compound, space group, system, expt., theory, remark, result
Mo2W, "Fmmm, no. 69", -1% biaxial strain in the (100) plane, -, PBE, -, distance from Mo to its farthest first-shell neighbor 2.739 Å; εzz (z normal to the (100) plane) 0.741 %
K2NbO6Ta, "R3m, no. 160", +3% biaxial strain in the (0001) plane, -, RPBE, doubtful, hole effective mass (harmonic mean over directions) 1.729 m0
Co2Cu7Fe3, "P-4m2, no. 115", at 8 GPa, -, PBEsol, -, net spin moment 0.94 μ_B/atom
Hf3InN4, Pm-3m, -, -, PET-OMat-S (machine-learned potential), -, incompressibility 221 GPa
Fe5Ni, "Cmmm, no. 65", at 7.5 GPa, -, PBE, -, net spin moment 2.11 μ_B/atom
HfS4Zr, "R-3m, no. 166", on the lattice of ZrTiS4, -, r2SCAN, -, nearest-neighbor distance averaged over all atoms 2.514 Å; average Hf-site bond length (8 nearest neighbors) 2.654 Å
full-Heusler AlFe2Nb, -, -, -, LAK, -, volume 13.1 Å^3/atom
cubic dirubidium telluride, -, -, -, r2SCAN+D3(BJ), -, Hill-averaged Poisson ratio 0.321; vL (polycrystal) 2.513 km/s; S-wave velocity of the polycrystalline material 1.290 km/s; Debye temperature derived from elastic moduli 116.1 K
Ga3InSe4, "P3m1, no. 156", -, -, PBE+D4, -, hole effective mass (harmonic mean over directions) 0.179 m0
SSeZr, -, "isolated sheet, +0.5% biaxial strain in its plane", -, PBEsol, -, hole effective mass (harmonic mean over directions) 0.196 m0; ΔE vs. the undeformed cell 0.477 meV atom⁻¹; average in-plane stress (tensile positive) 0.430 N/m
C5HfNb2Ta2, "P-1, no. 2", P-1 order, -, PET-OMAD-S (machine-learned potential), -, volume 11.2 Å^3/atom
Cl2Li5N, "R-3m, no. 166", at 12 GPa, -, rSCAN, -, theoretical bandgap 2.34 eV
NbO6Sr2Ti, "P4/mmm, no. 123", -2% biaxial strain in the (001) plane, -, RPBE, -, ΔE vs. the undeformed cell 12.38 meV atom⁻¹; direction-averaged in-plane stress σip (positive for tension) -7.860 GPa
InN4Sc2Y, "P2/m, no. 10", -, -, PET-OMat-S (machine-learned potential), -, min. optical phonon freq. at Γ (imag. as negative) 111.1 cm-1
BiNaNbO6Sr, "F-43m, no. 216", -, -, revPBE, -, theoretical bandgap 0.00 eV
Hf2S6Ti, "C2/m, no. 12", -, -, LDA, -, volume 19.5 Å^3/atom
niobia, "P2/m, no. 10", -, "band gap 3.1 eV (monoclinic, powder, diffuse reflectance spectroscopy)", HSE06@PBE, -, theoretical bandgap 3.57 eV
CuPt-ordered AsGa2P, "R3m, no. 160", "+3% uniaxial strain along [0001], other dimensions held", -, MACE-MPA-0 (machine-learned potential), without LO-TO splitting, top zone-centre optical mode 317 cm-1
Fe5Pt2Ru, "Cmmm, no. 65", +0.75% shear strain between [100] and [010], -, revPBE, -, net spin moment 1.80 μ_B/atom
Cd4Hg2STe5, P3m1, +2% uniaxial strain along [0001], -, PBE, -, ΔE vs. the undeformed cell 2.010 meV atom⁻¹; stress along the uniaxial loading direction (positive for tension) 1.011 GPa
CoFe, "Cmmm, no. 65", -1% biaxial strain in the (001) plane, unstrained CoFe (phase not stated): saturation moment per atom 2.4 μB (293 K), revPBE, -, net spin moment 2.23 μ_B/atom
LaNbO6Sr2, "P4/mmm, no. 123", -, -, AM05, doubtful: it includes the strain energy of another functional's geometry, heat of formation -2.83 eV per atom
MgMnSe2, "Cm, no. 8", -, -, PBE, -, effective mass of electrons 3.53 m0
V4GaS8, F-43m, +1.2% uniaxial strain along [001], -, PBE, -, ρ_calc 3.804 g/cc; nearest-neighbor distance averaged over all atoms 2.305 Å; distance from sulfur to the closest atom in its first coordination shell 2.304 Å; distance from S to its farthest first-shell neighbor 2.559 Å; mean lateral strain ε_lat -0.327 %
Cd2Te3Zn, "Cm, no. 8", -1% uniaxial strain along [001], -, PET-MAD-S 1.6 (machine-learned potential), -, volume 32.7 Å^3/atom
Ba2FeNbO6, P4/mmm, -1.5% biaxial strain in the (001) plane, -, PET-OMat-S (machine-learned potential), not the ground state, ΔE vs. the undeformed cell 5.817 meV atom⁻¹; direction-averaged in-plane stress σip (positive for tension) -4.586 GPa
hexagonal iron monogermanide, -, no spin, -, LDA, -, E − EFM (reference started ferromagnetic) 196.9 meV per Fe atom
1T-titanium(IV) sulfide, -, "+2% biaxial strain in the (0001) plane, other dimensions held", -, HSE06, -, theoretical direct band gap 1.088 eV
B2Te5, "I4/m, no. 87", -, -, rev-vdW-DF2, -, second-order elastic constant C13 12.83 GPa; second-order elastic constant C33 112.8 GPa; second-order elastic constant C44 23.51 GPa; Hill-averaged Poisson ratio 0.159; vL (polycrystal) 3.297 km/s; S-wave velocity of the polycrystalline material 2.099 km/s
zinc-blende ZnTe, -, "-1.5% biaxial strain in the (001) plane, other dimensions held", -, PBE+D3, -, ΔE vs. the undeformed cell 4.517 meV atom⁻¹; direction-averaged in-plane stress σip (positive for tension) -1.730 GPa
GeSiSn2, "Pmm2, no. 25", -0.75% biaxial strain in the (100) plane, -, r2SCAN, -, average DOS within approximately ±0.2 eV of the Fermi level 0.036 states/eV per atom; ΔE vs. the undeformed cell 1.429 meV atom⁻¹; direction-averaged in-plane stress σip (positive for tension) -1.009 GPa
CsF2K, "P4/mmm, no. 123", on the lattice of CsRbF2, -, GW (G0W0@PBE), -, theoretical bandgap 7.94 eV